{"compound": "delta′-Ti2N", "space_group": "I4_1/amd, no. 141", "system": "neutral missing N atom (VN), 30-atom cell", "method": "DFT-PBE", "density of states within about 0.4 eV of the Fermi energy [states/eV per atom]": 0.579}
{"compound": "Ta3Sn", "space_group": "Pm-3n, no. 223", "method": "DFT-PBE", "remark": "doubtful", "density of states within about 0.4 eV of the Fermi energy [states/eV per atom]": 0.916}
{"compound": "ordered Ni2Ge0.5Si0.5 (100) surface", "space_group": "Pmn2_1, no. 31", "system": "5.6 Å film", "method": "DFT-PBEsol", "workfunction [eV]": 4.91}
{"compound": "FeTi2S4 (001) surface", "space_group": "C2/m, no. 12", "system": "10.0 Å film", "method": "DFT-r2SCAN", "remark": "doubtful: it includes the strain energy of another functional's geometry", "surface energy per unit area [J/m²]": 1.77}
{"compound": "ordered Si0.875Ge0.125", "space_group": "P-43m, no. 215", "system": "Sb substitutional on Ge (SbGe), 1 in 4", "method": "DFT-PBEsol", "remark": "doubtful", "net spin magnetisation per cell [Bohr magnetons]": 0.187, "maximum site-projected spin moment [Bohr magnetons]": 0.004}
{"compound": "Ga2PAs", "space_group": "R3m", "system": "neutral Ga-on-As antisite (site 2 of 2), 32-atom cell", "method": "DFT (LDA)", "calculated HOMO-LUMO gap [eV]": 0.000, "calculated widest DOS gap near the Fermi level EF [eV]": 0.206, "lab value": "undoped Ga2PAs (alloy, F-43m): band gap = 2.0 eV (300 K)"}
{"compound": "Nb2Se3", "space_group": "P21/m", "system": "(010) surface, 5.2 Å film", "method": "r2SCAN+D3(BJ)-ATM", "calculated minimum direct energy gap [eV]": 0.356}
{"compound": "vacancy-ordered double perovskite Rb2TiCl6", "space_group": "Fm-3m, no. 225", "method": "PET-OMat-S (machine-learned potential)", "mean atomic volume [Å³/atom]": 29.9, "lab value": "volume = 27.13 Å³/atom (diffraction)"}
{"compound": "CuAu3", "space_group": "Pm-3m", "method": "DFT-PBEsol", "mean carrier speed at the Fermi energy [10⁵ m/s]": 8.959}
{"compound": "ordered Ga0.625Al0.375N", "space_group": "P3m1, no. 156", "method": "DFT-PBE", "lattice constant a [Å]": 3.184, "cell length c [Å]": 20.67}
{"compound": "Hf2VRh (110) surface", "space_group": "P4/mmm, no. 123", "system": "6.8 Å film", "method": "DFT-r2SCAN", "calculated band-gap energy [eV]": 0.00}
{"compound": "La3Pt3Bi4", "space_group": "I-43d, no. 220", "system": "neutral missing La atom (VLa), 40-atom cell, from the pure elements", "method": "DFT-PBEsol", "formation energy E_f [eV]": 4.57}
{"compound": "CdSiCS", "space_group": "P3m1", "system": "(11-20) surface, 5.0 Å film", "method": "AM05", "remark": "doubtful: it includes the strain energy of another functional's geometry", "surface energy per unit area [J/m²]": 0.85}
{"compound": "ordered InSe0.5S0.5", "space_group": "R3m, no. 160", "system": "ultrathin sheet, 1 layer", "method": "PBE+D3(BJ)", "energy of cleavage [J/m²]": 0.30}
{"compound": "CdHgSTe", "space_group": "P3m1", "system": "(11-20) surface, 8.7 Å film", "method": "DFT-HSE06", "IP [eV]": 5.93}
{"compound": "B1 BaS (001) surface", "system": "19.3 Å film", "method": "DFT-r2SCAN", "surface energy per unit area [J/m²]": 0.37}
{"compound": "WTaS2Se2", "space_group": "P3m1, no. 156", "system": "neutral Se-on-Ta antisite (SeTa), 24-atom cell, from the pure elements", "method": "optB88-vdW", "remark": "doubtful: it includes the strain energy of another functional's geometry", "formation energy E_f [eV]": 4.96}
{"compound": "LaNi2P2", "space_group": "I4/mmm, no. 139", "system": "Zn substitutional on Ni (ZnNi), 1 in 10", "method": "revPBE", "density of states within about 0.4 eV of the Fermi energy [states/eV per atom]": 0.593}
{"compound": "ordered InAs0.5Sb0.5", "space_group": "P-4m2, no. 115", "system": "neutral missing As atom (VAs), 32-atom cell", "method": "DFT-r2SCAN", "average nearest-neighbor outward relaxation at the defect site [Å]": -0.265, "largest atomic shift in the host crystal [Å]": 0.306}
{"compound": "SnGe3Si8", "space_group": "P3m1", "system": "Sb substituting for Si (site 5 of 8), 1 in 24", "method": "PET-MAD-S 1.6 (machine-learned potential)", "ΔE_sub [eV]": 0.64}
{"compound": "tetragonal WSi2", "system": "vanadium substitutional on W, 1 in 9", "method": "PET-MAD-S 1.6 (machine-learned potential)", "ΔE_sub [eV]": -0.37}
{"compound": "ilmenite CoTiO3 (0001) surface", "system": "14.0 Å film", "method": "LDA+U", "remark": "doubtful: it includes the strain energy of another functional's geometry", "surface energy per unit area [J/m²]": 1.40}
{"compound": "ordered Mg2Ge0.5Si0.5O4", "space_group": "P3m1, no. 156", "method": "DFT-PBEsol", "lattice constant a [Å]": 5.968, "cell length c [Å]": 4.871}
{"compound": "AgAuPb8", "space_group": "C222, no. 21", "method": "DFT-PBE", "density of states within about 0.4 eV of the Fermi energy [states/eV per atom]": 0.479}